Computed values

| crystal | symmetry | case | functional | remark | bulk modulus [GPa] | experiment |
|---|---|---|---|---|---|---|
| hcp lithium | - | - | DFT-PBEsol | - | 14 | Li (Im-3m): bulk modulus = 11.1 GPa (polycrystal, 295 K, ultrasonic pulse-echo) |
| Mo | Im-3m | - | DFT (LDA) | - | 291 | bulk modulus = 262.6 GPa (bcc, 298 K) |
| bismuth oxyselenide (Bi₂O₂Se) | I4/mmm, tetragonal | - | MACE-MPA-0 (machine-learned potential) | - | 88 | - |
| LaH₂F | P6/mmm, hexagonal | - | SevenNet-0 (machine-learned potential) | - | 70 | - |
| Sn3N4 | I-43d | - | revPBE+D3(BJ) | - | 58 | Sn3N4 (γ, spinel, Fd-3m): bulk modulus = 149 GPa (equation of state) |
| Ti₂W₂CoCu₃ | I4mm, tetragonal | - | EAM (force field) | doubtful: it relaxed to a cell whose proportions differ from the given one's by over 8% | 161 | - |
| Ga₅AlN₆ | Cm, monoclinic | - | PET-MAD-S 1.6 (machine-learned potential) | - | 192 | - |
| Sc₂YN₃ | Immm, orthorhombic | - | DFT-PBE | - | 181 | - |
| KMnO₂ | I4̄2d, tetragonal | - | PET-OMat-S (machine-learned potential) | - | 46 | - |
| B2 RuTa | Pm-3m | - | PET-OMAD-S (machine-learned potential) | doubtful: the cell is unstable against strain in DFT | 260 | - |
| Co2NiAl | P-6m2 | - | EAM (force field) | doubtful: it relaxed to a cell whose proportions differ from the given one's by over 8% | 120 | - |
| Ga₂Al₃Sb₄As | Imm2, orthorhombic | - | MACE-MPA-0 (machine-learned potential) | - | 54 | - |
| CrMoN₂ | Pmm2, orthorhombic | - | PET-OMat-S (machine-learned potential) | - | 351 | - |
| CoRu₃Si₈ | Pm3̄m, cubic | - | DFT-PBEsol | - | 186 | - |
| HfTaSi₄ | P2/c, monoclinic | - | MACE-MPA-0 (machine-learned potential) | - | 184 | - |
| AuCd | Pm3̄m, cubic | on the lattice of AuZn | DFT-r2SCAN | - | 274 | - |
| K₂NaCrF₆ | Fm3̄m, cubic | - | DFT-PBE | - | 44 | - |
| antiperovskite Cr₃GaN | - | - | DFT-PBEsol | - | 262 | - |
| MgNiF4 | Cmmm | - | PBE+U | - | 97 | - |
| HfTiVN₃ | I4mm, tetragonal | - | PET-OMat-S (machine-learned potential) | - | 248 | - |
| Mg₃GaC | Pm3̄m, cubic | - | PET-MAD-S 1.6 (machine-learned potential) | - | 72 | - |
| Cd5S2Se2Te | I-4m2 | - | Stillinger-Weber (force field) | - | 53 | - |
| ScInN2 | P4/mmm | - | DFT-PBEsol | - | 196 | - |
| TiSiC₂ | R3m, rhombohedral | - | DFT-PBEsol | - | 190 | - |
| Ti5C2N3 | R-3m | - | GFN1-xTB (tight binding) | - | 247 | - |
| lutetium niobate (LuNbO₄) | P2₁, monoclinic | - | SevenNet-l3i5 (machine-learned potential) | - | 176 | - |
| CsKZnSe2 | P-4m2 | - | DFT-PBEsol | - | 28 | - |
| SnGe2Si7 | R3m | - | PET-MAD-S 1.6 (machine-learned potential) | - | 76 | - |
| NaCl-type barium telluride | - | - | PET-OMat-S (machine-learned potential) | - | 28 | bulk modulus = 29.4 GPa |
| InGaAlN3 | P3m1 | - | PET-OMat-S (machine-learned potential) | - | 153 | - |
| GaBNP | P3m1 | - | PET-OMat-S (machine-learned potential) | - | 148 | - |
| AuGaO₂ | P6₃/mmc, hexagonal | - | PET-OMAD-S (machine-learned potential) | - | 167 | - |